Formula  Space group  Case  Method  Result  experiment
tetragonal BiBa2O4  I4/mmm  -  r²SCAN  density 7.08 g/cm³; energy above competing phases 8 meV/atom; cohesive energy 4.76 eV/atom; states at Fermi level 0.11 per eV per atom  -
As2S2O9  P21/c  -  r²SCAN  density 3.10 g/cm³; energy above competing phases -1 meV/atom; cohesive energy 4.13 eV/atom  -
monoclinic InSbS4  P2/m  -  vdW-DF3-opt2  density 4.46 g/cm³; energy above competing phases 95 meV/atom  -
orthorhombic Pt2OsTh3  Pnma  -  r²SCAN  magnetic moment 0.00 μB per atom  -
monoclinic Ir3Ge5  P2_1/c  -  r²SCAN  density 11.84 g/cm³; energy above competing phases 10 meV/atom; cohesive energy 5.39 eV/atom  -
tetragonal AlCoFe4  P4/mmm  (103)-oriented surface  r²SCAN  work function 4.71 eV  -
K3AlF6  Fm-3m  -  r²SCAN+rVV10  density 2.81 g/cm³; energy above competing phases 21 meV/atom; cohesive energy 4.63 eV/atom  -
hexagonal ZnKSb  P6_3/mmc  -  r²SCAN+rVV10  volume 30.4 Å³ per atom  volume 31.24 Å³/atom (diffraction)
tetragonal HgCuAgSiTe4  I-4  -  r²SCAN  lattice thermal conductivity in its best direction at 300 K by the Boltzmann equation in r2SCAN 1.27 W/(m K)  -
SnNbO4  Cm  -  HSEsol  formation energy -2.22 eV per atom  -
AcN  P63mc  -  Boltzmann equation in r²SCAN  share of the lattice thermal conductivity that is tunnelling between modes at 300 K by the Boltzmann equation in r2SCAN 0.00 %; ratio of the best direction's lattice thermal conductivity to the worst's at 300 K by the Boltzmann equation in r2SCAN 1.33; lattice thermal conductivity in r2SCAN at 300 K in the worst direction 23.8 W/(m K); mean width of the phonons, as a share of their frequency, at 300 K by the Boltzmann equation in r2SCAN 0.70 %; mean lattice thermal conductivity at 300 K by the Boltzmann equation in r2SCAN 26.40 W/(m K)  -
hexagonal Zr3N  P6_322  (20-21)-oriented surface  r²SCAN  work function 3.05 eV  -
monoclinic Zn3Cs2F8  C2/m  -  HSE06  formation energy -2.60 eV per atom  -
cubic RhMgSb  F-43m  (100)-oriented surface  r²SCAN  surface energy 1.21 J/m²  -
trigonal Co6H  P-31m  -  r²SCAN+DMFT at 600 K with a fixed double counting  daylight transmittance of a metal's 10 nm film by DMFT 22 %; paramagnet's gap in DMFT's optics 0.0 eV; weight of the conductivity under 0.5 eV by DMFT, as a share of the bands' 74 %; absorption coefficient at 5000 nm by DMFT 48.2 per μm; reflectance at 5000 nm by DMFT 92 %; solar absorptance of a flat surface by DMFT 26 %  -
A-site-ordered perovskite Sn4Cu3SrO12  -  -  r²SCAN+U, with HSE06's ε∞  static dielectric constant 12.2  -
orthorhombic CdCu2SiS4  Pmn2_1  -  r²SCANh  formation energy -0.69 eV per atom  -
cubic ZnMg3Te4  P-43m  -  at 0 K, r²SCAN  largest clamped Pockels coefficient r 2.31 pm/V; largest clamped n³r over the permittivity along the field 3.76 pm/V; clamped n³r in the best direction 30.4 pm/V  -
Sc3Mg2Pd3  P4/mmm  -  r²SCAN  magnetic moment 0.00 μB per atom  -
orthorhombic Cd2Na3Cl7  Cmc2_1  -  Boltzmann equation in r²SCAN  mean width of the phonons, as a share of their frequency, at 300 K by the Boltzmann equation in r2SCAN 12.49 %  -
orthorhombic LaRbF4  Pnma  -  HSE06  lattice thermal conductivity in its best direction at 300 K by the Boltzmann equation in HSE06 2.27 W/(m K)  -
tetragonal Pd7Fe5  P4/mmm  (001)-oriented surface  r²SCAN  surface energy 1.72 J/m²  -
tetragonal VMg4O5  I4/m  -  Boltzmann equation in the hybrid HSE06  share of the lattice thermal conductivity that is tunnelling between modes at 300 K by the Boltzmann equation in HSE06 1.75 %; mean width of the phonons, as a share of their frequency, at 300 K by the Boltzmann equation in HSE06 0.73 %  -
cubic TaBa2TlO6  Fm-3m  -  HSE06  computed band gap 3.96 eV  -
triclinic Al9CrO18B2  P1  -  r²SCAN+U  shear modulus 84 GPa; Young's modulus 216 GPa  -
GaAlN2  P3m1  -  G0W0 from r²SCAN, with spin-orbit coupling where it matters, averaged at 300 K, over all directions  mean hole mass by G0W0 1.68 mₑ  -
Bi4GeSe7  P-3m1  (10-14) surface  r²SCAN+rVV10  surface energy 0.44 J/m²  -
monoclinic Tc2ULa2  C2/c  (100)-oriented surface  r²SCAN+rVV10  work function 2.98 eV  -
tetragonal Gd4NaS5  I4/m  temperature: 300  r²SCAN  share of the heat-carrying phonons' scattering that is by four-phonon collisions at 300 K by the Boltzmann equation in r2SCAN 15.0 %; free path beyond which half of the heat is carried at 300 K by the Boltzmann equation in r2SCAN 306.1 nm  -
monoclinic AsN9  P2_1/c  -  DD-r²SCANH with spin-orbit coupling  excess of the least direct gap over the band gap by DD-r2SCANH 0.05 eV  -
hexagonal Hf3SrN4  P6_3/mmc  wavelength: 633, thickness: 10  PBEsol, for the best-conducting or the mean polarisation  energy of the lowest plasmon for the best-conducting or the mean polarisation 2.21 eV  -
cubic RhSrP  P2_13  -  r²SCAN  shear modulus 29 GPa; Young's modulus 78 GPa  -